According to GFN1-xTB (tight binding), cubic BAs (#216) (at 5 gigapascals) has a mean electron effective mass of 0.34 electron masses. As measured, CaF2 (Fm-3m) has a volume of 13.50 Å³/atom (100 K, diffraction). According to PET-MAD-S 1.6+D3(BJ) (machine-learned potential), CaF$_{2}$ (#225) has a volume of 13.4 Å³ per atom. According to GFN1-xTB (tight binding), c-BP (+3% biaxial strain parallel to (001), zero out-of-plane strain) has an energy relative to the unstrained cell of 24.95 meV/atom and a mean in-plane stress, positive in tension of 10.46 GPa. Measurements on unstrained GaN (hexagonal, P63mc) find a band gap of 3.44 eV (298 K). At the HSE06@PBE level, alpha-GaN ((11$\bar{2}$0) plane strained biaxially by +1.6%) shows a theoretical smallest direct gap of 2.887 eV. At the GFN1-xTB (tight binding) level, ordered Sn$_{0.25}$Si$_{0.75}$ (#42) shows a volume of 25.4 Å³ per atom. According to r2SCAN, LiCu2 (P6/mmm) has an elastic constant C13 of 26.70 GPa, an elastic constant C33 of 205.9 GPa, an elastic constant C44 of 4.85 GPa, a Drude plasma energy (mean over directions) of 7.905 eV, a Drude plasma energy (in the basal plane) of 7.476 eV and a Drude plasma energy (along c) of 8.699 eV. According to PET-MAD-S 1.6 (machine-learned potential), PbBe2P2 (P-3m1) has a bulk modulus of 72 GPa. In experiments on unstrained LaSe (NaCl type, Fm-3m), the Debye temperature is 231 K (calorimetric, from specific heat at helium temperatures). According to MACE-MPA-0 (machine-learned potential), LaSe (Fm-3m) (on the lattice of LaSb) has a longitudinal speed of sound in a polycrystal of 3.099 km/s, a transverse speed of sound in a polycrystal of 1.893 km/s and an elastic Debye temperature of 189.6 K. At the PBE+SOC level, Al$_{2}$RuNi (#123) shows a theoretical band gap of 0.00 eV. According to PBE, Sc$_{4}$SeN$_{3}$ (#221) has a volume of 13.9 Å³ per atom. At the r2SCAN level, ordered MoSb$_{0.5}$P$_{0.5}$ (#187) shows a formation energy of -0.19 eV per atom. According to PBEsol, tetragonal Pt$_{2}$Si has a density of states within about 0.2 eV of the Fermi level of 0.249 states/eV per atom, a mean Fermi velocity of 10.55 10⁵ m/s, a Drude plasma energy (mean over directions) of 7.220 eV, a Drude plasma energy (in the basal plane) of 6.023 eV, a Drude plasma energy (along c) of 9.154 eV and a resistivity times mean free path, ρλ (mean over directions) of 10.92 10⁻¹⁶ Ω m². At the PBEsol level, B$_{3}$N$_{2}$As (#119) ((001) plane strained biaxially by +0.8%) shows a bulk modulus of 244 GPa. In the lab, W (Im-3m) shows a bulk modulus of 300 GPa (bcc, single crystal, 298 K, derived from measured single-crystal elastic constants). At the PBEsol level, W (Im-3m) shows a bulk modulus of 326 GPa. At the PET-OMAD-S (machine-learned potential) level, ordered Mg$_{0.5}$Cd$_{0.5}$Se (#160) shows a volume of 27.2 Å³ per atom. According to SCAN, Mo (Im-3m) has a density of states within about 0.2 eV of the Fermi level of 0.551 states/eV per atom and a mean Fermi velocity of 8.431 10⁵ m/s. In experiments on Ir3V (Pm-3m), the volume is 13.85 Å³/atom (diffraction). According to PBEsol, Cu3Au-type Ir$_{3}$V has a volume of 13.7 Å³ per atom. At the PBE level, Ga$_{2}$Ti (#139) shows a volume of 16.5 Å³ per atom. According to PW91, sulvanite-type NbCu$_{3}$Se$_{4}$ has a volume of 23.1 Å³ per atom. According to r2SCAN, sudburyite (PdSb) (#194) (remark: doubtful) has an electron-phonon coupling constant λ of 0.531. At the PBEsol level, CsCl-type LaTl (Pm-3m) shows an elastic constant C44 of 30.46 GPa and a Poisson's ratio (Hill average) of 0.365. According to GW (G0W0 from PBE), ordered Sc$_{0.5}$In$_{0.5}$N (#156) has a theoretical smallest direct gap of 2.212 eV. In experiments on ZnS (2H, P63mc) at ambient pressure, the band gap is 3.91 eV (2 K, gap at Gamma). According to mBJ, 2H-ZnS (at 8 gigapascals) has a theoretical band gap of 4.21 eV. As measured, unstrained ZrC (Fm-3m) has a zone-centre TO phonon of 434 cm⁻¹ (zone-centre optical mode, TO and LO not distinguished). According to LDA, cubic ZrC ((001) plane strained biaxially by +3%) (remark: without LO-TO splitting) has a highest zone-center phonon frequency of 493 cm⁻¹.